Compound; Symmetry; Method; Volume [Å³ per atom]; observed
MgAl2Ge2; P-3m1; r2SCAN meta-GGA; 20; -
Cd₅OS₄; #82; r2SCAN+rVV10; 23; -
SrMg₂Zn₃; #63; r2SCAN meta-GGA; 22; -
CdIn₄P₄S; #160; r2SCAN meta-GGA; 26; -
dolerophanite (copper oxysulfate); -; r2SCAN meta-GGA; 12; volume = 11.94 Å³/atom (diffraction)
PrPd₂Ga; #62; r2SCAN meta-GGA; 19; -
Y₄ZrSi₃; #162; r2SCAN meta-GGA; 23; -
ZnBe₂Se₃; #44; HSE06 hybrid DFT; 19; -